Calculated properties

formula	symmetry	functional	remark	volume [Å³/atom]	experiment
trigonal Sn3Se4Te2	P3m1	rVV10	-	28.9	-
Ga2Al3As5	I-4m2	GFN1-xTB (tight binding)	-	22.6	-
rhombohedral PbGeSeTe	R3m	MACE-MPA-0 (machine-learned potential)	-	29.4	-
cubic Sc3SnN	Pm-3m	PET-OMat-S (machine-learned potential)	-	17.8	-
monoclinic Pb3ZrTi2O9	Cm	DFT (PBEsol)	-	13.1	-
Fe3Co4Pt5	Pmmm	MACE-MPA-0 (machine-learned potential)	-	13.4	-
monoclinic H4CuO2Cl2	C2/m	rSCAN	not the ground state	12.4	H4CuO2Cl2 (Pmna): volume 12.24 Å³/atom (100 K, diffraction)
AgCu2In	F-43m	MACE-MPA-0 (machine-learned potential)	-	16.0	-